Computed values

With PBE+D3(BJ), we obtain for 2H-SnS2 (space group P-3m1) (+1.6% biaxial strain in the (0001) plane) a static dielectric constant of 16.3. Experimentally, unstrained SnS2 (P-3m1) has a static permittivity of 6.2 (along c).

With CHGNet 0.3.0 (machine-learned potential), we obtain for Fe (space group Fm-3m) a C11 of 31.09 GPa, a C12 of 52.62 GPa and a C44 of 67.38 GPa.

Calculations on Ti4Cr2AlSn (space group R-3m) (on the lattice of Ti4Mo2AlSn) with optB86b-vdW (remark: doubtful) yield a mean density of states in a window of roughly ±0.2 eV centred on EF of 0.550 states/eV per atom.

Calculations on Cu2CoSn (space group Fm-3m) with LDA (VWN) yield a mean density of states in a window of roughly ±0.2 eV centred on EF of 0.841 states/eV per atom, a ⟨vF⟩ of 3.699 10⁵ m/s, a spin polarization P close to the Fermi level of -41.66 % and a maximum local spin moment of 0.773 Bohr magnetons.

With PBEsol, we obtain for Sc2AlN3 (space group P-3m1) (-1% axial strain in the [11-20] direction) an a of 3.077 Å, a c-axis length of 14.99 Å, a density ρ of 4.320 g cm⁻³, a mean distance to the closest neighbouring atom of 2.143 Å, a shortest center-to-vertex distance in the N coordination polyhedron of 2.087 Å and a maximum distance from N to its first-shell neighbors of 2.213 Å.

Calculations on CsLuTi2O6 (space group Amm2) (pressure: 1.5 GPa) with PBEsol yield a volume per atom of 12.3 Å3/atom.

With r2SCAN, we obtain for Nb2CoAlS2 (space group Pm) (-1.5% axial strain in the [100] direction) a mean density of states in a window of roughly ±0.2 eV centred on EF of 0.333 states/eV per atom.

Calculations on TaWCN (space group Cm) with PBEsol yield a volume per atom of 10.5 Å3/atom.